Calculated properties

Q: What does rev-vdW-DF2 give for PtPdS4 (P2/m)?
A: The V/N is 18 A^3/atom.

Q: What does PET-OMat-S (machine-learned potential) give for ZrNi4As2 (P42/mnm)?
A: The V/N is 13 A^3/atom.

In the lab, AuCs3Ge4 (Pmmn) shows a volume of 35.69 Å³/atom (diffraction).
Q: What does LDA give for AuCs3Ge4 (Pmmn, #59)?
A: The V/N is 33 A^3/atom.

Task: estimate the PBEsol result for In2Ga2P3As (Cm).
Answer: V/N 23 A^3/atom

Q: What does PBEsol give for Ba2CaHf3O9 (Amm2, #38)?
A: The V/N is 14 A^3/atom.

Q: What does PET-MAD-S 1.6 (machine-learned potential) give for AlGaIn2N4 (R3m, #160)?
A: The V/N is 13 A^3/atom.

Q: What does PBE give for O3SZn4 (P-43m, #215)?
A: The V/N is 14 A^3/atom.

Q: What does PET-OMat-S (machine-learned potential) give for NiAl2 (P-3m1)?
A: The V/N is 14 A^3/atom.

As measured, O2Si (P42/mnm) has a volume of 7.79 Å³/atom (diffraction).
Q: What does r2SCAN give for rutile-type O2Si?
A: The V/N is 8 A^3/atom.

Q: What does MACE-MPA-0 (machine-learned potential) give for BaO6SnSrTi (Pmmm, #47)?
A: The V/N is 13 A^3/atom.

Q: What does LDA give for NiPtSi2 (P4mm, #99)?
A: The V/N is 13 A^3/atom.

Task: estimate the rev-vdW-DF2 result for GeSe6Sn2 (P-31m, #162).
Answer: V/N 25 A^3/atom